{"formula": "HfVSe4", "sg": "R-3m, No. 166", "xc": "PBE", "largest spin moment on one atom [μB]": 1.838}
{"formula": "CdCl2-type CoCl2", "sg": "R-3m", "case": "-0.8% uniaxial strain along [11-20]", "xc": "B3LYP", "largest spin moment on one atom [μB]": 2.644, "observed": "unstrained CoCl2 (rhombohedral, R-3m): ordered moment 3.1 μB (for Co, neutron diffraction)"}
{"formula": "La2FeAlO6", "sg": "R-3, No. 148", "case": "-1.5% biaxial strain in the (0001) plane", "xc": "PBE", "remark": "not the ground state", "largest spin moment on one atom [μB]": 3.774, "energy relative to the unstrained cell [meV/atom]": 6.067, "mean in-plane stress, positive in tension [GPa]": -5.587}
{"formula": "ilmenite-type MnGeO3", "sg": "R-3", "xc": "LDA+U", "largest spin moment on one atom [μB]": 4.123, "observed": "ordered moment 4.6 μB (for Mn, 4.2 K, time-of-flight neutron powder diffraction)"}
{"formula": "manganese selenate", "sg": "Cmcm, No. 63", "case": "spins ferromagnetic", "xc": "r²SCAN", "largest spin moment on one atom [μB]": 4.556, "observed": "MnSeO4 (α, NiSO4 type, Cmcm): ordered moment 4.76 μB (for Mn, 5 K, neutron diffraction)"}
{"formula": "K2V2Sb2O7", "sg": "P-3m1, No. 164", "xc": "r²SCAN", "largest spin moment on one atom [μB]": 1.740}
{"formula": "Sc2Fe5C4", "sg": "Pbam, No. 55", "xc": "PBE", "largest spin moment on one atom [μB]": 0.330}
{"formula": "V7MnO12F4", "sg": "Amm2, No. 38", "xc": "PBE+U", "largest spin moment on one atom [μB]": 4.540}
{"formula": "Co3Cu3Cd2N2", "sg": "P-4m2, No. 115", "case": "+2.4% biaxial strain in the (001) plane, other dimensions held", "xc": "HSE03", "largest spin moment on one atom [μB]": 1.718}
{"formula": "LiCrS2", "sg": "P-3m1, No. 164", "xc": "LDA+U", "remark": "not the ground state", "largest spin moment on one atom [μB]": 2.934, "observed": "ordered moment 2.26 μB (for Cr, by neutron scattering)"}
{"formula": "Fe2Co4InAl", "sg": "R-3m, No. 166", "xc": "SCAN", "largest spin moment on one atom [μB]": 2.940}
{"formula": "Sr2CaMn2O7", "sg": "Cmcm", "xc": "PBE+U", "largest spin moment on one atom [μB]": 3.000}
{"formula": "V2AlO5", "sg": "Cmcm, No. 63", "xc": "r²SCAN", "largest spin moment on one atom [μB]": 1.490}
{"formula": "cobalt ferrite", "sg": "Fd-3m, No. 227", "case": "+1.5% biaxial strain in the (001) plane", "xc": "PBE+U", "largest spin moment on one atom [μB]": 4.212}
{"formula": "NiAs-type MnSe", "sg": "P63/mmc", "xc": "PBE+U", "largest spin moment on one atom [μB]": 4.521}
{"formula": "Sr2CrAl3O8", "sg": "P2_1, No. 4", "xc": "r²SCAN", "largest spin moment on one atom [μB]": 2.760}
{"formula": "RbK2Ni2F7", "sg": "I4/mmm, No. 139", "xc": "r²SCAN", "largest spin moment on one atom [μB]": 1.730}
{"formula": "barium manganite", "sg": "P6_3mc, No. 186", "case": "spins ferromagnetic", "xc": "PBE", "largest spin moment on one atom [μB]": 2.813, "observed": "BaMnO3 (hexagonal, P63/mmc): ordered moment 3 μB (for Mn, 1.8 K)"}
{"formula": "KSbCrO3", "sg": "Imm2, No. 44", "xc": "HSE06", "largest spin moment on one atom [μB]": 2.535}
{"formula": "LiMnAs", "sg": "P4/nmm, No. 129", "xc": "PBE", "largest spin moment on one atom [μB]": 4.090, "observed": "ordered moment 3.72 μB (for Mn, at 1.6 K, by neutron diffraction, on a powder)"}
{"formula": "Fe4Se3F5", "sg": "Cmcm, No. 63", "xc": "HSE06", "remark": "not the ground state", "largest spin moment on one atom [μB]": 3.407}
{"formula": "Ni2Bi3O7", "sg": "Cmc2_1, No. 36", "xc": "r²SCAN", "largest spin moment on one atom [μB]": 1.610}
{"formula": "MnGaSe2I", "sg": "P2/m", "xc": "PBEsol", "largest spin moment on one atom [μB]": 3.955}
{"formula": "Ca3Mn2O8", "sg": "R-3m", "xc": "SCAN", "largest spin moment on one atom [μB]": 1.608}
{"formula": "La2NiSnO6", "sg": "P21/c", "case": "+1.5% biaxial strain in the (001) plane, other dimensions held", "xc": "r2SCANh", "largest spin moment on one atom [μB]": 1.717}
{"formula": "Gd2Mo4Si3C3", "sg": "Cmcm", "xc": "PBE+U", "largest spin moment on one atom [μB]": 6.890}
{"formula": "ZnFeCr4S8", "sg": "F-43m, No. 216", "xc": "r²SCAN", "remark": "not the ground state", "largest spin moment on one atom [μB]": 3.251}
{"formula": "MnZnS2", "sg": "Cm", "case": "+0.75% biaxial strain in the (001) plane", "xc": "PBE", "largest spin moment on one atom [μB]": 4.154}
{"formula": "sidorenkite (Na3MnCPO7)", "xc": "LDA", "largest spin moment on one atom [μB]": 4.798}
{"formula": "Hf2Ni12P7", "sg": "P-6, No. 174", "xc": "PBE", "largest spin moment on one atom [μB]": 0.000}
{"formula": "Rb3NaCo2F8", "sg": "P-3m1, No. 164", "xc": "r²SCAN", "largest spin moment on one atom [μB]": 2.690}
{"formula": "VNbAs2Cl2", "sg": "P2/m, No. 10", "case": "+3% biaxial strain in the (010) plane", "xc": "PBEsol", "largest spin moment on one atom [μB]": 1.483, "energy relative to the unstrained cell [meV/atom]": 10.60, "mean in-plane stress, positive in tension [GPa]": 2.729}